According to rSCAN, GeS in R3m has a theoretical Eg^dir of 0.504 eV. Experiment gives GeS (Pnma) a smallest direct gap of 1.6 eV (single crystal, room-temperature absorption).
At the DFT-LDA level, ordered In₀.₇₅Ga₀.₂₅Se in P3m1 (remark: doubtful: it includes the strain energy of another functional's geometry) shows a formation enthalpy of -0.50 eV per atom.